| formula | space group | case | theory | remark | calculated band gap [eV] | experiment |
|---|---|---|---|---|---|---|
| CTe2 | Cmce | - | hybrid DFT (HSE06) | - | 0.88 | - |
| C14H14N4O6 | P-1 | +2.4% strain applied along the [010] axis | RS-DDH | - | 5.17 | - |
| Ca4MgTe5 | R-3m | external pressure of 1.5 GPa | GW (G₀W₀@PBE) | - | 2.55 | - |
| CsMg2Cd2As3 | Pmmm | - | DFT (r2SCAN) | - | 1.07 | - |
| K3NaNb4O12 | Im-3m | -3.6% biaxial strain parallel to (111) | M11 | - | 8.28 | - |
| Ag2MnSO6 | R3 | - | hybrid DFT (HSE06) | - | 2.63 | - |
| C11H8BrN3O | P-1 | external pressure of 4 GPa | HSE06+D3 | - | 2.94 | - |
| Ni2Pd2Au3In2 | P1 | Cm order | hybrid DFT (HSE06) | - | 0.00 | - |
| ScSiGeTaO8 | I-4m2 | +2.4% biaxial strain parallel to (001) | DFT (LDA) | - | 3.59 | - |
| Cd4Zn4Se7Te | Pmm2 | - | hybrid DFT (HSE06) | - | 1.66 | - |
| YCuHf2N4 | Cmcm | - | hybrid DFT (HSE06) | - | 0.96 | - |
| LuCuO3 | Pbcm | under +1.5% shear between [010] and [001] | hybrid DFT (HSE06) | - | 2.28 | - |
| W2AuSe4 | Fd-3m | - | HSE03 | - | 0.00 | - |
| FeSnPb | Ima2 | AFM, alternating (100) planes | BLYP | - | 0.00 | - |
| Y4SnPTe2 | Cmmm | P2/m ordering, 62% unlike pairs | hybrid DFT (HSE06) | - | 0.00 | - |
| Pd2TeSeS2 | P1 | +0.5% biaxial strain parallel to (001) | hybrid DFT (HSE06) | - | 1.09 | - |
| C8H26Ga2N4 | P-1 | - | r2SCAN+rVV10 | - | 3.80 | - |
| TaRuCu3Pt | Cm | Cm ordering, 42% unlike pairs | hybrid DFT (HSE06) | - | 0.00 | - |
| FeSeO | P21/c | external pressure of 20 GPa | PBEsol+DMFT | - | 0.81 | - |
| Na3Mn2BiO6 | C2/m | external pressure of 10 GPa | DFT-PBEsol | - | 0.89 | - |
| CdMg4S3Te2 | Imm2 | - | optB88-vdW | - | 1.46 | - |
| Pb2H3Cl | P-3m1 | - | hybrid DFT (HSE06) | - | 0.41 | - |
| C34H22S4 | C2/m | - | HSE06+D3(BJ) | - | 1.24 | - |
| V4AgAuS8 | Cm | - | HLE17 | - | 0.00 | - |
| TiNbPd8 | P4/m | external pressure of 2 GPa | DFT (LDA) | - | 0.00 | - |
| Bi3As5Te6 | Pm | -1% biaxial strain in the (001) plane | DFT (r2SCAN) | - | 0.00 | - |
| MnRhNiGa | Pmmm | - | hybrid DFT (HSE06) | - | 0.00 | - |
| MgZnCo4S8 | F-43m | -3% biaxial strain parallel to (111) | evGW@r2SCAN | - | 1.56 | - |
| C26H18N4Ni | Cmc21 | at 1 GPa | revPBE0 | doubtful: the k-mesh, or the interpolation on it, may be too coarse | 2.70 | - |
| kesterite Cu2ZnGeS4 | - | - | hybrid DFT (HSE06) | - | 1.95 | band gap = 2.25 eV (single crystal, spectroscopic ellipsometry at room temperature) |
| Sb | Im-3m | at 1 GPa | DFT-PBEsol | - | 0.00 | Sb (amorphous) at ambient pressure: band gap = 0.1 eV |
| MgGeSbAs | C2 | - | OFR2 | - | 0.48 | - |